| Compound | Space group | System | experiment | Method | Remark | Highest zone-center phonon [cm⁻¹] |
|---|---|---|---|---|---|---|
| NiCuZn2 | Pmmm, No. 47 | -2.4% biaxial strain in the (010) plane | - | vdW-DF-cx | without LO-TO splitting | 266 |
| Mg4S3Te | Cm | - | - | PET-MAD-S 1.6 (machine-learned potential) | without LO-TO splitting | 345 |
| ordered Ta0.5Nb0.5C | P-6m2, No. 187 | - | - | DFT-PBEsol | without LO-TO splitting | 695 |
| CoVSi2 | Pmmm | - | - | PET-OMat-S (machine-learned potential) | without LO-TO splitting | 397 |
| MgSnN2 | R3m | at 2.5 GPa | - | DFT-PBE | without LO-TO splitting | 654 |
| ordered InSe0.5S0.5 | P-6m2, No. 187 | - | - | r2SCAN+rVV10 | without LO-TO splitting | 281 |
| K3NaS2O8 | P-3m1 | +1.2% biaxial strain in the (10-10) plane | - | DFT-PBEsol | without LO-TO splitting | 1155 |
| ScInN2 | C2/m | +0.75% shear strain between [001] and [010] | - | DFT-PBEsol | without LO-TO splitting | 583 |
| γ-CuCl | - | +1% uniaxial strain along [001] | unstrained CuCl (F-43m): highest zone-centre phonon = 173 cm⁻¹ (single crystal, 80 K, Raman) | MACE-MPA-0 (machine-learned potential) | without LO-TO splitting | 144 |
| CdZnSeTe | R3m | +2.4% biaxial strain in the (10-10) plane | - | DFT (LDA) | without LO-TO splitting | 181 |
| Mg2Zn2TeSe3 | Fmm2 | - | - | DFT-PBE | without LO-TO splitting | 285 |
| BaPbTi2O6 | Pmm2, No. 25 | - | - | DFT-PBE | without LO-TO splitting | 713 |
| NaCaAsO4 | Pnma | +3% biaxial strain in the (001) plane | - | DFT-PBE | without LO-TO splitting | 820 |
| Sc2In3AlN6 | Pm | - | - | SevenNet-l3i5 (machine-learned potential) | without LO-TO splitting | 628 |
| LaScO3 | P3m1, No. 156 | - | - | SevenNet-l3i5 (machine-learned potential) | without LO-TO splitting | 559 |
| LaYTa2O8 | C2, No. 5 | - | - | DFT-r2SCAN | without LO-TO splitting | 813 |